When hcp Al [P63/mmc] is calculated with r²SCAN, the volume is 16.0 A^3/atom. Measurements on Al (Fm-3m) find a volume of 16.41 Å³/atom (diffraction). We ran r²SCAN on orthorhombic TiMoAl₂Si₂ [Amm2] and found that its volume is 14.6 A^3/atom. We ran r2SCAN+rVV10 on the (0001) surface plane of rhombohedral Ba₂La₂As₃ [R3̄m] and found that its workfunction is 2.88 eV. We ran HSE06 on orthorhombic Al₁₆Ti₇MoO₄₀ [Pmm2] (remark: the magnetic order is undecided) and found that its maximum local magnetic moment is 0.99 Bohr magnetons and its saturation magnetisation μ_0M_s is 0.04 T. We ran r2SCAN, at 300 K with vibrations on tetragonal Lu₂RuAl [P4/mmm] and found that its mean atomic volume at T = 300 K (r²SCAN, lattice vibrations included) is 20.20 A^3/atom. When orthorhombic Nb₃Mo₃TlIn₂B₆ [Pmmn] (spin-restricted) is calculated with r2SCAN+rVV10, the formation energy is -0.53 eV per atom. When tetragonal Pt₂AgHg₂ [I4/mmm] is calculated with GGA-PBEsol, the volume is 17.5 A^3/atom. We ran r²SCAN on the (100) surface plane of monoclinic AgCu₄ZnO₈ [C2/m] (slab: large) and found that its energy of fluorine adsorption with the regularized-restored SCAN (r²SCAN) functional is 2.62 eV. We ran r²SCAN on Tl3InZr2O10 [P21/m] and found that its formation energy is -1.97 eV per atom. We ran a learned potential, on slabs that it relaxed and DFT didn't on monoclinic K₃CuF₆ (potassium hexafluorocuprate(III)) [P2₁/c] and found that its weighted surface energy ⟨γ⟩ from the Wulff construction (slabs optimised with an ML potential, not with DFT) is 0.46 J m-2, its fractional contribution of the dominant facet family to the Wulff surface area, using MLFF-relaxed rather than DFT-relaxed slabs is 34 %, its equilibrium crystal shape (ECS) flatness (slabs relaxed by ML potential, not DFT) is 1.06, its equilibrium crystal shape (ECS) elongation from MLFF-relaxed slabs without DFT relaxation is 1.02 and its sphericity of the equilibrium crystal shape from slabs relaxed with a machine-learning potential rather than DFT is 0.94. We ran r2SCAN with the RPA's correction on V_Pd⁰ in orthorhombic TiPd₂ [Immm] and found that its RPA-corrected palladium vacancy formation energy is 2.10 eV. When the (202̄1) surface plane of hexagonal ScRe₃Al₆B₂ [P6/mmm] is calculated with r²SCAN, the surface energy per unit area is 1.34 J m-2. We ran r²SCAN on rhombohedral Ni₂InSnO₆ [R3] and found that its maximum local magnetic moment is 1.49 Bohr magnetons, its saturation magnetisation μ_0M_s is 0.00 T and its ferromagnetic stabilization energy relative to the lowest competing magnetic order is -2 meV per magnetic atom. We ran r²SCAN on the (112) surface plane of tetragonal ScHf₅Pd₁₆Si₇ [I4mm] and found that its surface energy per unit area is 1.71 J m-2. When MgNiO2 [Pm] is calculated with r2SCAN+U, the volume is 11.8 A^3/atom. When rhombohedral ordered AlSe₀.₅S₀.₅ [R3m] is calculated with r²SCAN, the computed VBM–CBM gap is 1.84 eV.